Q: What does r2SCAN give for monoclinic Ta$_4$CuC [Pm]?
A: The total magnetic moment per atom is 0.00 μ_B/atom.

Q: What does r2SCAN+rVV10 give for orthorhombic Mg$_3$SnP$_2$Se$_2$ [Pmn2$_1$]?
A: The total magnetic moment per atom is 0.00 μ_B/atom.

Q: What does r2SCAN+rVV10 give for orthorhombic HoOCl [Pmmn] (remark: 4f moments left out)?
A: The total magnetic moment per atom is 0.00 μ_B/atom.

Q: What does r2SCAN+U give for trigonal MnTi$_2$GeO$_6$ [P$\bar{3}$]?
A: The total magnetic moment per atom is 0.00 μ_B/atom.

In the lab, CrTe2 (P-3m1) shows a saturation moment per atom of 0.5667 μB.
Task: estimate the r2SCAN+rVV10 result for 1T-CrTe$_2$ [P$\bar{3}$m1] (remark: the magnetic order is undecided).
Answer: total magnetic moment per atom 0.85 μ_B/atom

Task: estimate the r2SCAN+U+rVV10 result for CrVF7 [Imma].
Answer: total magnetic moment per atom 0.22 μ_B/atom

Q: What does r2SCAN give for hexagonal ReB2 [P63/mmc]?
A: The total magnetic moment per atom is 0.00 μ_B/atom.

Task: estimate the r2SCAN result for tetragonal Cu$_3$MoO$_3$ [P4mm].
Answer: total magnetic moment per atom 0.00 μ_B/atom

Q: What does r2SCAN+rVV10 give for monoclinic HgGe$_2$Bi$_2$ [C2/m]?
A: The total magnetic moment per atom is 0.00 μ_B/atom.

Q: What does r2SCAN give for AuGa3O6 [P21/c]?
A: The total magnetic moment per atom is 0.00 μ_B/atom.

Q: What does r2SCAN+rVV10 give for tetragonal Ni$_3$Ga$_2$Sb$_4$ [P4/mmm]?
A: The total magnetic moment per atom is 0.00 μ_B/atom.

Task: estimate the HSE06 result for Mg4VO5 [R-3m].
Answer: total magnetic moment per atom 0.00 μ_B/atom

Task: estimate the r2SCAN result for W6Ge [C2/m].
Answer: total magnetic moment per atom 0.00 μ_B/atom

Q: What does r2SCAN give for tetragonal ScNb$_3$Fe$_3$CoAl$_{16}$ [P4mm] (remark: the magnetic order is undecided)?
A: The total magnetic moment per atom is 0.22 μ_B/atom.

Task: estimate the r2SCAN result for trigonal Sr$_2$GeO$_3$ [P$\bar{3}$].
Answer: total magnetic moment per atom 0.00 μ_B/atom

Task: estimate the HSE06 result for monoclinic BaLa$_2$Re$_4$O$_{12}$ [Pm].
Answer: total magnetic moment per atom 0.00 μ_B/atom